First-principles data

At the TM level, bismuth at the tin position in tetragonal SnSi2As4 in P-42m (site fraction 1/4) shows a calculated HOMO-LUMO gap of 0.000 eV.
At the DFT (PBEsol) level, arsenic at the molybdenum position in orthorhombic molybdenum diphosphide in Cmc21 (25% As doping) shows a density of states within about 0.4 eV of the Fermi energy of 0.285 states/eV per atom.
According to HSE12s, a neutral Au vacancy (site 4 of 4) in Ba2Au5Ge3 in P-4m2 (30-atom cell) has a density of states within about 0.4 eV of the Fermi energy of 0.304 states/eV per atom.
At the HSE06 hybrid DFT level, silicon at the gallium position (8-fold site) in monoclinic Y3Ir2Ga9 in C2/m (site fraction 1/18) shows a density of states within about 0.4 eV of the Fermi energy of 0.202 states/eV per atom.
According to DFT (PBEsol), a (10-11) film of HfB2 (about 15 Å thick) has a density of states within about 0.2 eV of the Fermi energy of 0.184 states/eV per atom.
According to r2SCAN meta-GGA, a neutral Cd vacancy (next to 4 S) in Pb3Cd3S4Se2 in Cm (36-atom cell, from the pure elements) has a formation energy E_f of 2.28 eV.
At the r2SCAN+rVV10 level, P substituting for O (4-fold site) in MgCuVO4 in Cmcm (1 in 16) shows a ΔE_sub of 5.43 eV.
At the HSE06 hybrid DFT level, cubic LaScAgGa (110) in F-43m (5.1 Å thick layer) (remark: doubtful: it includes the strain energy of another functional's geometry) shows an E_surf of 0.90 J/m^2.
At the HSE06 hybrid DFT level, rhombohedral Ti2AlC (11-20) in R3m (7.6 Å thick layer) shows a workfunction of 2.98 eV.
At the r2SCAN meta-GGA level, monoclinic Ba2As3P3 in Cm shows a cell volume per atom of 26.7 Å³/atom.
At the DFT-LDA level, a 2D sheet of rhombohedral indium monoselenide (2L) shows a CBM depth below vacuum of 4.87 eV. In the lab, InSe (layered, R3m) shows an electron affinity of 4.45 eV (few layers).
According to DFT (PBEsol), L21 MnRh2Al (110) (6.3 Å thick layer) has a density of states within about 0.2 eV of the Fermi energy of 0.833 states/eV per atom and a largest local magnetic moment (spin contribution) of 3.810 μ_B.
At the DFT-LDA level, a neutral missing silver atom in tetragonal Pd2AgCu5 in I4/mmm (32 atoms per supercell, pure elements as reference) (remark: doubtful: it includes the strain energy of another functional's geometry) shows a formation energy E_f of 1.64 eV.
At the r2SCAN meta-GGA level, O3-sodium cobalt oxide (11-20) in R-3m (5.8 Å thick layer) (remark: doubtful: the run may have ended in a false, metastable or unconverged electronic or spin state) shows an E_vac − E_VBM of 4.57 eV.
At the DFT (PBEsol) level, trigonal W2RuIr4Cu in P3m1 shows a c33 of 560.8 GPa, a c44 of 128.1 GPa, a Poisson's ratio (Hill) of 0.287, a v_L (polycrystal) of 5.283 km s⁻¹, a polycrystalline transverse sound velocity of 2.887 km s⁻¹ and a Debye characteristic temperature from elastic data of 396.8 K.
At the r2SCAN meta-GGA level, trigonal AgMnSe2 (10-10) in P-3m1 (9.8 Å thick layer) shows an average distance from each atom to its closest neighbor of 2.627 Å, a film thickness measured between the outermost atomic centers of 8.866 Å and a min. internuclear distance of 2.541 Å.
At the rev-vdW-DF2 level, the (010) surface of IrAsTe in Pca21 (18.5 Å film) shows a calculated bandgap energy of 0.46 eV.
According to MS-B86bl, tantalum at the chromium position in cubic TiCr2 in Fd-3m (site fraction 1/16) has a density of states within about 0.4 eV of the Fermi energy of 0.706 states/eV per atom.
At the vdW-DF-cx level, super-Cmcm indium antimonide shows a density of states within about 0.4 eV of the Fermi energy of 0.349 states/eV per atom.
According to r2SCAN meta-GGA, monoclinic Cd4SnSe2Te3 in C2 has a calculated bandgap energy of 0.00 eV.
At the HSE06 hybrid DFT level, orthorhombic Zr6NbRh5 in Immm shows a density of states within about 0.4 eV of the Fermi energy of 0.586 states/eV per atom.
At the r2SCAN+SOC level, scandium at the indium position in rock-salt indium arsenide in Fm-3m (site fraction 1/16) shows a density of states within about 0.4 eV of the Fermi energy of 0.488 states/eV per atom.
At the HSE06+D3 level, a 2D sheet of rhombohedral indium monotelluride in R-3m (2L) shows a CBM depth below vacuum of 3.89 eV.
At the HSE06 hybrid DFT level, selenium at the bromine position (site 1 of 4) in orthorhombic cesium tetrabromothallate(III) in P212121 (6.25% Se doping) (remark: doubtful: a missing or small moment may come from starting with too little spin, or none) shows a calculated largest energy gap near the Fermi level of 0.845 eV, a calculated HOMO-LUMO gap of 0.000 eV, a net spin magnetization integrated over the cell of 0.000 μ_B and a largest local magnetic moment (spin contribution) of 0.000 μ_B.
At the DFT-LDA level, a neutral manganese-on-titanium antisite defect in monoclinic TiMnO4 in P2/c (24 atoms per supercell, pure elements as reference) (remark: not the ground state; doubtful: it includes the strain energy of another functional's geometry) shows a formation energy E_f of 4.79 eV.
At the r2SCAN meta-GGA level, monoclinic CsCuAs in C2/m shows a cell volume per atom of 31.4 Å³/atom.
At the r2SCAN meta-GGA level, a (101) film of NiCuIn4 (about 7 Å thick ({111} on the underlying cubic axes), with Sn for the outermost In) shows a density of states within about 0.2 eV of the Fermi energy of 0.434 states/eV per atom.
According to GW (G0W0 from r2SCAN), sodium at the silver position in trigonal silver aluminum sulfide in P3m1 (25% Na doping) has a calculated largest energy gap near the Fermi level of 3.044 eV and a calculated HOMO-LUMO gap of 3.044 eV. As measured, undoped AgAlS2 (I-42d) has a band gap of 3.19 eV (single crystal, 300 K, thermoreflectance).
According to r2SCAN meta-GGA, platinum at the silver position in orthorhombic AgMnTiS4 in Imma (site fraction 1/4) has a density of states within about 0.4 eV of the Fermi energy of 0.380 states/eV per atom, a net spin magnetization integrated over the cell of 0.008 μ_B and a largest local magnetic moment (spin contribution) of 3.517 μ_B.
According to r2SCAN+rVV10, monoclinic TaCo2Te3 in P21/m has a magnetic moment of 0.41 μB per atom.
At the r2SCAN meta-GGA level, rhombohedral Ga4Al2PAs5 in R3 shows a formation energy from the elements of -0.51 eV/atom.
According to DFT (PBEsol), rhombohedral lanthanum scandate in R-3c has a calculated bandgap energy of 4.02 eV. Experiment gives LaScO3 (Pnma) a band gap of 6.0 eV (onset of optical conductivity).